{"compound": "Al3GaSe6", "space_group": "Cm", "system": "+3% biaxial strain in the (001) plane", "method": "GLLB-SC", "hole effective mass mh* harmonically averaged over directions [m₀]": 0.631}
{"compound": "Ba2SrZr2TiO9", "space_group": "P-3m1", "system": "on the lattice of Ba2SrZr2PbO9", "method": "evGW@r2SCAN", "calculated Eg (direct) [eV]": 5.031}
{"compound": "IrNi6", "space_group": "R-3m", "method": "r2SCAN", "calculated band gap Eg [eV]": 0.00}
{"compound": "manganese iron arsenide Mn₂FeAs", "space_group": "F-43m, No. 216", "system": "(110) biaxial strain, ε = +3%", "method": "PET-OMat-S (machine-learned potential)", "E(ε) − E(0) [meV/atom]": 16.55, "mean in-plane stress (negative in compression) [GPa]": 6.885}
{"compound": "PdPt4", "space_group": "C2/m", "method": "SevenNet-l3i5 (machine-learned potential)", "modulus of rigidity (Hill average) [GPa]": 58.83, "modulus of elasticity (Hill average) [GPa]": 162.9, "Hill-averaged Poisson ratio": 0.384, "polycrystalline P-wave velocity [km/s]": 4.076, "isotropic aggregate VS [km/s]": 1.768, "Debye temperature from elastic constants [K]": 237.7}
{"compound": "Sc₃CuSiSe₇", "space_group": "P6₃, No. 173", "method": "PBEsol", "hole effective mass mh* harmonically averaged over directions [m₀]": 0.521}
{"compound": "Cr-Pt-Cu compound CrPt₆Cu", "space_group": "Fm-3m, No. 225", "method": "MGGAC", "density of electronic states g(E) within roughly 0.2 eV on either side of the Fermi level [states/eV per atom]": 1.083, "degree of spin polarisation around EF [%]": 13.24, "max. atomic spin moment ms [μB]": 3.377}
{"compound": "TiRu4Al3", "space_group": "Cmmm", "method": "BEEF-vdW", "remark": "doubtful: the average over energy may be far from the value at the Fermi level itself, and can even change the other way", "density of electronic states g(E) within roughly 0.4 eV on either side of the Fermi level [states/eV per atom]": 0.757}
{"compound": "V-Au compound VAu₄", "space_group": "C2/m, No. 12", "system": "+3% biaxial (100) strain at constant perpendicular cell length", "method": "HSE06", "density of electronic states g(E) within roughly 0.4 eV on either side of the Fermi level [states/eV per atom]": 0.252, "max. atomic spin moment ms [μB]": 2.629, "E(ε) − E(0) [meV/atom]": 24.95, "mean in-plane stress (negative in compression) [GPa]": 7.061, "experiment": "unstrained VAu4 (I4/m): ordered moment = 1 μB (for V, pulsed-field magnetization)"}
{"compound": "Ru-Rh compound RuRh", "space_group": "P-3m1, No. 164", "system": "+1% [11-20] uniaxial strain", "method": "optB88-vdW", "density of electronic states g(E) within roughly 0.2 eV on either side of the Fermi level [states/eV per atom]": 1.188}
{"compound": "Sc-Ir-Rh compound ScIrRh₂", "space_group": "P4/mmm, No. 123", "method": "r2SCAN", "density of electronic states g(E) within roughly 0.2 eV on either side of the Fermi level [states/eV per atom]": 0.880, "mean Fermi velocity ⟨vF⟩ [10⁵ m/s]": 4.229}
{"compound": "Pd-Cu-Ga compound Pd₂CuGa", "space_group": "P4/mmm, No. 123", "method": "HISS", "density of electronic states g(E) within roughly 0.2 eV on either side of the Fermi level [states/eV per atom]": 0.145}
{"compound": "HgSnSeTe", "space_group": "P3m1, No. 156", "method": "SCAN", "density of electronic states g(E) within roughly 0.2 eV on either side of the Fermi level [states/eV per atom]": 0.244}
{"compound": "Hf2CrIr", "space_group": "P4/mmm", "method": "r2SCAN", "B0 [GPa]": 175}
{"compound": "ordered Hf₀.₂₅Zr₀.₇₅Si₀.₅Ge₀.₅", "space_group": "Pm, No. 6", "method": "PBEsol", "ΔHf [eV per atom]": -0.93}
{"compound": "GdBiSO₂", "space_group": "Cm, No. 8", "method": "SOGGA11", "net magnetic moment μ [μ_B/atom]": 1.40}
{"compound": "MnCo5Ga4", "space_group": "P4/mmm", "method": "PBEsol", "V/N [Å³ per atom]": 11.4}
{"compound": "barium sodium hafnium selenide BaNa₂HfSe₄", "space_group": "I-42m, No. 121", "method": "PBEsol", "ΔHf [eV per atom]": -1.37}
{"compound": "strontium palladium fluoride SrPdF₆", "space_group": "R-3m, No. 166", "method": "LDA", "remark": "doubtful: it includes the strain energy of another functional's geometry", "ΔHf [eV per atom]": -2.53}
{"compound": "Hf2VSi2", "space_group": "P4/mbm", "method": "BLYP", "V/N [Å³ per atom]": 17.2}
{"compound": "AuIn₃As₂Se₂", "space_group": "P-4m2, No. 115", "method": "PBEsol+D3(BJ)", "remark": "doubtful: it includes the strain energy of another functional's geometry", "ΔHf [eV per atom]": -0.14}
{"compound": "B-Ta₂O₅", "method": "GW (G₀W₀@r2SCAN)", "calculated Eg (direct) [eV]": 4.926, "experiment": "Ta2O5 (Amm2): band gap = 4.0 eV (powder, diffuse reflectance)"}
{"compound": "Cr-Pb compound CrPb", "space_group": "P2₁3, No. 198", "method": "MACE-MPA-0 (machine-learned potential)", "remark": "not the ground state", "V/N [Å³ per atom]": 22.0}
{"compound": "LiAgSr2Te2F2", "space_group": "P-4m2", "method": "PBEsol", "B0 [GPa]": 49}
{"compound": "Co-Zn compound CoZn₈", "space_group": "P-62m, No. 189", "method": "PBEsol", "density of electronic states g(E) within roughly 0.2 eV on either side of the Fermi level [states/eV per atom]": 0.415, "degree of spin polarisation around EF [%]": -40.35, "max. atomic spin moment ms [μB]": 0.377}
{"compound": "C4H9N5", "space_group": "C2/c", "system": "-1.5% biaxial strain in the (001) plane", "method": "PET-MAD-S 1.6+D3(BJ) (machine-learned potential)", "V/N [Å³ per atom]": 8.4, "experiment": "unstrained C4H9N5 (C2/c): volume = 8.69 Å³/atom (150 K, diffraction)"}
{"compound": "Zn₄SbP₃I₄", "space_group": "Cm, No. 8", "method": "LDA", "remark": "doubtful: it includes the strain energy of another functional's geometry", "ΔHf [eV per atom]": -0.47}
{"compound": "Au-Sn-Bi compound AuSnBi", "space_group": "P3m1, No. 156", "method": "PBEsol", "calculated band gap Eg [eV]": 0.00}
{"compound": "MgSc3Cu2", "space_group": "P4/mmm", "method": "r2SCAN", "V/N [Å³ per atom]": 19.2}
{"compound": "CuMn₂GeO₆", "space_group": "R3, No. 146", "method": "r2SCAN", "theoretical density [g/cm³]": 5.739, "average nearest-neighbor distance ⟨dNN⟩ [Å]": 1.905, "unit-cell edge length a [Å]": 4.958, "c-axis lattice parameter [Å]": 13.95, "mean Cu-site bond distance (CN = 6) [Å]": 2.147}
{"compound": "TeAsBr", "space_group": "C2/m, No. 12", "method": "SCAN+rVV10", "calculated band gap Eg [eV]": 0.39}
{"compound": "La₄BiSbSe₂", "space_group": "P2/m, No. 10", "method": "HSE06", "calculated band gap Eg [eV]": 0.00}